{"compound": "rhombohedral aluminium sulphide (Al2S3)", "space_group": "#167", "system": "(0001) facet, 10.9 Å film", "method": "r²SCAN", "ionization potential [eV]": 7.34}
{"compound": "hexagonal Hf2NbMo3N6", "space_group": "#189", "method": "optB88-vdW", "remark": "doubtful: it includes the strain energy of another functional's geometry", "excess enthalpy over a mechanical mixture of P-6m2 NbMoN2 and P-6m2 HfMoN2 [meV/atom]": -23.39}
{"compound": "orthorhombic NbW3B4", "space_group": "#38", "system": "substitutional nitrogen impurity at the boron site (site 3 of 3), 1 in 12", "method": "vdW-DF-cx", "DOS near EF (about ±0.4 eV) [states/eV per atom]": 0.369}
{"compound": "hexagonal molybdenum(IV) telluride", "system": "two-dimensional crystal, 1 layer", "method": "PBEsol", "conduction band minimum below the vacuum level [eV]": 3.83, "measured": "MoTe2 (P63/mmc): electron affinity 4.14 eV (film, 5.6 nm, UPS valence edge combined with the Tauc gap)"}
{"compound": "orthorhombic YNiC2", "space_group": "#38", "system": "(010) facet, 4.5 Å film", "method": "r²SCAN", "E_surf [J/m²]": 2.23}
{"compound": "hexagonal TaMoS4", "space_group": "#187", "method": "PBE+D3(BJ)", "DOS near EF (about ±0.4 eV) [states/eV per atom]": 0.327, "Hill shear modulus [GPa]": 36.39, "Hill-averaged Young's modulus [GPa]": 90.89, "elastic modulus C11 [GPa]": 211.9, "elastic modulus C12 [GPa]": 62.08, "elastic modulus C13 [GPa]": 8.52}
{"compound": "orthorhombic Ta2NbSi6", "space_group": "#21", "system": "(001) facet, 19.7 Å film", "method": "PET-MAD-S 1.6 (machine-learned potential)", "E_surf [J/m²]": 2.36}
{"compound": "yuanjiangite (AuSn)", "system": "(11-20) facet, 8.6 Å film", "method": "LDA", "electron work function [eV]": 4.69}
{"compound": "TiGa3", "space_group": "Pm-3m", "system": "neutral Ti-on-Ga antisite, 32-atom cell, Ga-rich", "method": "PBEsol", "remark": "doubtful", "formation enthalpy [eV]": 0.65}
{"compound": "monoclinic Sc2AlN3", "space_group": "#15", "system": "(010) facet, 4.6 Å film", "method": "PBEsol", "E_surf [J/m²]": 3.03}
{"compound": "trirutile magnesium ditantalate", "system": "(001) facet, 18.4 Å film", "method": "PBE", "conduction band minimum below the vacuum level [eV]": 4.54}
{"compound": "orthorhombic NbMoSi4", "space_group": "#65", "system": "(100) facet, 4.6 Å film", "method": "PBEsol", "DOS near EF (about ±0.2 eV) [states/eV per atom]": 0.666}
{"compound": "rhombohedral silver indium ditelluride (AgInTe2)", "space_group": "#160", "system": "neutral silver antisite on the indium site, 28-atom cell", "method": "PBE", "mean outward NN displacement Δr around the defect [Å]": -0.054, "maximum displacement of a host atom from its unrelaxed position [Å]": 0.102}
{"compound": "trigonal Ga3SbAs2", "space_group": "#156", "system": "neutral native gallium interstitial, 24-atom cell", "method": "PBE", "calculated HOMO-LUMO gap [eV]": 0.000}
{"compound": "monoclinic TiSn2S4Se2", "space_group": "#8", "system": "two-dimensional crystal, 1 layer", "method": "LDA", "remark": "doubtful", "ionization potential [eV]": 6.11}
{"compound": "monoclinic NaO3Cl", "space_group": "#11", "system": "(001) facet, 12.4 Å film", "method": "HSE06@PBE", "ionization potential [eV]": 7.84}
{"compound": "trigonal Sr2In2GaPb", "space_group": "#156", "system": "neutral indium vacancy (next to 3 Pb), 24-atom cell, from the pure elements", "method": "PBE", "formation enthalpy [eV]": 0.26}
{"compound": "tetragonal GeSiO4", "space_group": "#109", "system": "substitutional tin impurity at the germanium site, 1 in 6", "method": "LDA", "cell length a [Å]": 6.094, "lattice constant c [Å]": 5.608, "average bond length at the dopant site (6 nearest neighbors) [Å]": 1.983, "atomic volume change ΔΩ/Ω0 [%]": 2.706}
{"compound": "L10 NiFe", "space_group": "#123", "system": "substitutional copper impurity at the nickel site, 6.25% Cu", "method": "PBEsol", "cell length a [Å]": 2.468, "lattice constant c [Å]": 3.548, "average bond length at the dopant site (12 nearest neighbors) [Å]": 2.494, "atomic volume change ΔΩ/Ω0 [%]": 0.394}
{"compound": "InAlO3", "space_group": "R3c", "system": "(11-20) surface, 10.3 Å film", "method": "PBEsol", "conduction band minimum below the vacuum level [eV]": 4.80}
{"compound": "orthorhombic AgCuAl", "space_group": "#44", "method": "LDA", "DOS near EF (about ±0.4 eV) [states/eV per atom]": 0.227}
{"compound": "rhombohedral Mg2SnGeO6", "space_group": "#146", "system": "substitutional aluminum impurity at the tin site, 1 in 4", "method": "PBEsol", "total magnetic moment per cell [μB]": 1, "largest single-site spin moment (m_max) [μB]": 0.136}
{"compound": "rhombohedral tetraindium tritelluride (In4Te3)", "space_group": "#166", "system": "neutral indium vacancy (next to 3 In and 3 Te), 28-atom cell, In-rich", "method": "r²SCAN", "remark": "doubtful", "formation enthalpy [eV]": 0.50}
{"compound": "Na2LiBi3S6", "space_group": "C2/m", "method": "PBEsol", "remark": "doubtful: it includes the strain energy of another functional's geometry", "formation enthalpy [eV per atom]": -0.77}